Simulation summary

With rigid-ion Morse (force field), we obtain for Ge1 O16 Si6 Sn1 (C2, #5) a G_VRH of 26.55 GPa, an E_VRH of 38.76 GPa, a maximum zone-centre vibrational frequency of the computational cell of 1068 cm-1 and a formation energy referenced to the C2 phases of GeSi₃O₈ and SnSi₃O₈ of 2.066 meV per atom.
Calculations on Cu1 Y1 Zn2 (Fm-3m, #225) with MACE-MPA-0 (machine-learned potential) yield a G_VRH of 12.84 GPa, an E_VRH of 36.42 GPa, a maximum zone-centre vibrational frequency of the computational cell of 190.7 cm-1, a polycrystalline Poisson's ratio ν (Hill average) of 0.419, a longitudinal wave velocity of the polycrystalline aggregate of 3.714 km s⁻¹ and a S-wave velocity of the polycrystalline material of 1.389 km s⁻¹.
With MACE-MPA-0+D3(BJ) (machine-learned potential), we obtain for Co1 Ir1 Si2 (P2₁, #4) a G_VRH of 124.2 GPa, an E_VRH of 329.4 GPa, a polycrystalline Poisson's ratio ν (Hill average) of 0.326, a longitudinal wave velocity of the polycrystalline aggregate of 6.667 km s⁻¹, a S-wave velocity of the polycrystalline material of 3.389 km s⁻¹ and a Debye temperature (elastic) of 496.8 K.
With PET-MAD-S 1.6 (machine-learned potential), we obtain for ordered TiSi₀.₅Sn₀.₅ (Pmn2₁, #31) a G_VRH of 45.40 GPa and an E_VRH of 119.8 GPa.
Calculations on Si with MACE-MPA-0 (machine-learned potential) yield a G_VRH of 49.14 GPa, an E_VRH of 123.9 GPa, an elastic stiffness c11 of 127.3 GPa, an elastic stiffness c12 of 65.87 GPa, an elastic stiffness c44 of 67.31 GPa and a polycrystalline Poisson's ratio ν (Hill average) of 0.261. Experiment gives it a shear modulus of 64.1 GPa, a Young's modulus of 160 GPa (298 K), a C11 of 165.7 GPa (single crystal, 293 K, ultrasonic), a C12 of 64 GPa (cubic, single crystal, 298 K), a C44 of 79.6 GPa (cubic, single crystal, 298 K) and a Poisson's ratio of 0.23 (substrate, approximate).
Calculations on ordered InP₀.₅Sb₀.₅ (P3m1, #156) with DFT (PBE) yield a G_VRH of 22.12 GPa, an E_VRH of 56.94 GPa, an elastic stiffness c11 of 74.87 GPa, an elastic stiffness c12 of 32.83 GPa, an elastic stiffness c13 of 23.33 GPa and an elastic stiffness c33 of 92.94 GPa.
With MACE-MPA-0 (machine-learned potential), we obtain for Zr4CuAuSe8 (F-43m) a G_VRH of 13.41 GPa, an E_VRH of 37.78 GPa, a maximum zone-centre vibrational frequency of the computational cell of 233.9 cm-1 and a formation energy referenced to the Fd-3m phases of Zr₂CuSe₄ and Zr₂AuSe₄ of 1.312 meV per atom.
With PET-OMAD-S+D3(BJ) (machine-learned potential), we obtain for ordered In₀.₄Ga₀.₆P (R3m, #160) a G_VRH of 36.51 GPa, an E_VRH of 94.54 GPa, an elastic stiffness c11 of 130.8 GPa, an elastic stiffness c12 of 50.94 GPa, an elastic stiffness c13 of 44.35 GPa and an elastic stiffness c33 of 150.6 GPa.
Calculations on alpha-GeTe (R3m) with DFT (LDA) yield a G_VRH of 34.62 GPa, an E_VRH of 82.30 GPa, an elastic stiffness c11 of 110.1 GPa, an elastic stiffness c12 of 20.15 GPa, an elastic stiffness c13 of 24.50 GPa and an elastic stiffness c33 of 55.52 GPa. As measured, it has a shear modulus of 23.4 GPa (ultrasonic pulse-echo time of flight) and a Young's modulus of 58.5 GPa (rhombohedral, ceramic, 300 K, derived from ultrasonic sound velocities).
With SevenNet-0 (machine-learned potential), we obtain for Ta2WMo (Immm) a G_VRH of 42.98 GPa, an E_VRH of 121.7 GPa, a polycrystalline Poisson's ratio ν (Hill average) of 0.416, a longitudinal wave velocity of the polycrystalline aggregate of 4.380 km s⁻¹, a S-wave velocity of the polycrystalline material of 1.657 km s⁻¹ and a Debye temperature (elastic) of 217.6 K.
With GFN1-xTB (tight binding), we obtain for Ge4 Si5 Sn3 (P31m, #157) a G_VRH of 27.09 GPa, an E_VRH of 71.62 GPa, a maximum zone-centre vibrational frequency of the computational cell of 370.4 cm-1, a formation energy referenced to the P3m1 phases of SnGe₃ and SnSi₃ of -52.67 meV per atom, a polycrystalline Poisson's ratio ν (Hill average) of 0.322 and a Vickers hardness (empirical model) of 4.091 GPa.
Calculations on Li2 Nb1 O6 Ta1 (R3, #146) with PW91 yield a G_VRH of 44.17 GPa, an E_VRH of 113.3 GPa, a polycrystalline Poisson's ratio ν (Hill average) of 0.282, a longitudinal wave velocity of the polycrystalline aggregate of 5.123 km s⁻¹, a S-wave velocity of the polycrystalline material of 2.821 km s⁻¹ and a Debye temperature (elastic) of 414.9 K.
With MACE-MPA-0 (machine-learned potential), we obtain for ordered Hf₀.₆Zr₀.₄N (R-3m, #166) a G_VRH of 130.5 GPa, an E_VRH of 335.9 GPa, an elastic stiffness c11 of 434.8 GPa, an elastic stiffness c12 of 171.9 GPa, an elastic stiffness c13 of 191.4 GPa and an elastic stiffness c33 of 392.7 GPa.
With DFT (r2SCAN), we obtain for GaAlN2 (P3m1) a G_VRH of 122.5 GPa, an E_VRH of 306.3 GPa, an elastic stiffness c11 of 385.2 GPa, an elastic stiffness c12 of 135.9 GPa, an elastic stiffness c13 of 98.52 GPa and an elastic stiffness c33 of 404.8 GPa.
Calculations on SiGe7 (P-43m) with Tersoff (force field) yield a G_VRH of 57.68 GPa, an E_VRH of 138.9 GPa, a ΔH_mix from the Fd-3m end members Si and Ge of 3.595 meV per atom, a polycrystalline Poisson's ratio ν (Hill average) of 0.204, a Vickers hardness (empirical model) of 8.710 GPa and a longitudinal wave velocity of the polycrystalline aggregate of 5.572 km s⁻¹.
Calculations on Cd1 S3 Se3 Zn5 (P3m1, #156) with MACE-MPA-0 (machine-learned potential) yield a G_VRH of 24.10 GPa, an E_VRH of 63.32 GPa, an elastic stiffness c11 of 89.85 GPa, an elastic stiffness c12 of 42.23 GPa, an elastic stiffness c13 of 33.02 GPa and an elastic stiffness c33 of 115.4 GPa.
With PET-OMat-S+D3(BJ) (machine-learned potential), we obtain for Al1 N4 Sc1 Y2 (I4/mmm, #139) a G_VRH of 136.4 GPa, an E_VRH of 324.9 GPa and a maximum zone-centre vibrational frequency of the computational cell of 637.0 cm-1.
With PET-OMAD-S (machine-learned potential), we obtain for Au7 Cu2 Zn3 (P-62m, #189) a G_VRH of 25.67 GPa, an E_VRH of 72.61 GPa, a maximum zone-centre vibrational frequency of the computational cell of 197.3 cm-1, a formation energy referenced to the P-6m2 phases of Cu₃Zn and Au₃Zn of 8.248 meV per atom, a polycrystalline Poisson's ratio ν (Hill average) of 0.414 and a longitudinal wave velocity of the polycrystalline aggregate of 3.397 km s⁻¹.
Calculations on Co8Si2VGe (Pm) with PET-OMat-S (machine-learned potential) yield a G_VRH of 96.03 GPa, an E_VRH of 249.7 GPa, a maximum zone-centre vibrational frequency of the computational cell of 392.5 cm-1, a formation energy referenced to the Pmc21 phases of Co₄SiGe and Co₄SiV of 0.300 meV per atom, a polycrystalline Poisson's ratio ν (Hill average) of 0.300 and a longitudinal wave velocity of the polycrystalline aggregate of 6.406 km s⁻¹.
Calculations on Cd2SeS (P-4m2) with DFT (PBE) yield a G_VRH of 16.25 GPa, an E_VRH of 43.93 GPa and a formation energy referenced to the F-43m phases of CdS and CdSe of 6.045 meV per atom.
Calculations on Cd1 Mg1 S4 Zn2 (P3m1, #156) with PET-MAD-S 1.6 (machine-learned potential) yield a G_VRH of 23.10 GPa, an E_VRH of 61.97 GPa, an elastic stiffness c11 of 95.76 GPa, an elastic stiffness c12 of 50.34 GPa, an elastic stiffness c13 of 43.98 GPa and an elastic stiffness c33 of 118.8 GPa.
Calculations on YSc4AlIn2N8 (Pm) with SevenNet-l3i5 (machine-learned potential) yield a G_VRH of 89.47 GPa, an E_VRH of 227.3 GPa, a maximum zone-centre vibrational frequency of the computational cell of 625.7 cm-1 and a formation energy referenced to the Pm phases of YSc₄In₃N₈ and YSc₄Al₃N₈ of 13.52 meV per atom.
With DFT (PBE), we obtain for ordered NaBr₀.₇₅Cl₀.₂₅ (Pm-3m, #221) a G_VRH of 12.17 GPa, an E_VRH of 30.57 GPa, a maximum zone-centre vibrational frequency of the computational cell of 150.6 cm-1, a formation energy referenced to the Fm-3m phases of NaCl and NaBr of 8.107 meV per atom, a polycrystalline Poisson's ratio ν (Hill average) of 0.256 and a longitudinal wave velocity of the polycrystalline aggregate of 3.576 km s⁻¹.
Calculations on PtPdSi2 (Pmn21) with MACE-MPA-0 (machine-learned potential) yield a G_VRH of 64.80 GPa and an E_VRH of 172.0 GPa.
With PET-OMat-S (machine-learned potential), we obtain for As1 Au1 Cu2 S1 Se3 (Cm, #8) a G_VRH of 10.31 GPa, an E_VRH of 29.25 GPa, a maximum zone-centre vibrational frequency of the computational cell of 280.2 cm-1 and a formation energy referenced to the P-42m phases of AuCu₂AsS₄ and AuCu₂AsSe₄ of 2.770 meV per atom.
With MACE-MPA-0 (machine-learned potential), we obtain for Ge1 N4 Sn2 (P2₁/m, #11) a G_VRH of 34.71 GPa, an E_VRH of 96.14 GPa, a polycrystalline Poisson's ratio ν (Hill average) of 0.385, a Vickers hardness (empirical model) of 5.241 GPa, a longitudinal wave velocity of the polycrystalline aggregate of 5.755 km s⁻¹ and a S-wave velocity of the polycrystalline material of 2.490 km s⁻¹.
Calculations on Mg3NP (Pnma) with PET-OMAD-S (machine-learned potential) yield a G_VRH of 67.22 GPa and an E_VRH of 162.2 GPa.
With MACE-MPA-0 (machine-learned potential), we obtain for Pb2ZrTiO6 (Amm2) a G_VRH of 25.23 GPa, an E_VRH of 67.01 GPa, a polycrystalline Poisson's ratio ν (Hill average) of 0.328, a longitudinal wave velocity of the polycrystalline aggregate of 3.689 km s⁻¹, a S-wave velocity of the polycrystalline material of 1.866 km s⁻¹ and a Debye temperature (elastic) of 253.2 K. In the lab, PbZr0.5Ti0.5O3 (alloy) shows a shear modulus of 30 GPa (ceramic, sample possibly porous).
Calculations on Ge2 Nb1 Ti1 (Cmmm, #65) with PET-OMAD-S (machine-learned potential) yield a G_VRH of 43.19 GPa, an E_VRH of 117.2 GPa, a polycrystalline Poisson's ratio ν (Hill average) of 0.357, a longitudinal wave velocity of the polycrystalline aggregate of 5.133 km s⁻¹, a S-wave velocity of the polycrystalline material of 2.422 km s⁻¹ and a Debye temperature (elastic) of 321.2 K.
Calculations on ordered SnS₀.₇₅Se₁.₂₅ (Pm, #6) with PET-OMAD-S+D3(BJ) (machine-learned potential) yield a G_VRH of 21.94 GPa, an E_VRH of 56.28 GPa and a polycrystalline Poisson's ratio ν (Hill average) of 0.282.
With PET-OMAD-S (machine-learned potential), we obtain for Te5Se3 (I4/mmm) a G_VRH of 14.59 GPa, an E_VRH of 40.62 GPa, a maximum zone-centre vibrational frequency of the computational cell of 151.8 cm-1, a polycrystalline Poisson's ratio ν (Hill average) of 0.392, a longitudinal wave velocity of the polycrystalline aggregate of 3.525 km s⁻¹ and a S-wave velocity of the polycrystalline material of 1.483 km s⁻¹.
With rigid-ion Morse (force field), we obtain for SnSiGeO6 (P1) a G_VRH of 13.14 GPa, an E_VRH of 29.60 GPa, a maximum zone-centre vibrational frequency of the computational cell of 1003 cm-1, a formation energy referenced to the C2 phases of SnSi₂O₆ and SnGe₂O₆ of 4.652 meV per atom, a polycrystalline Poisson's ratio ν (Hill average) of 0.126 and a longitudinal wave velocity of the polycrystalline aggregate of 2.924 km s⁻¹.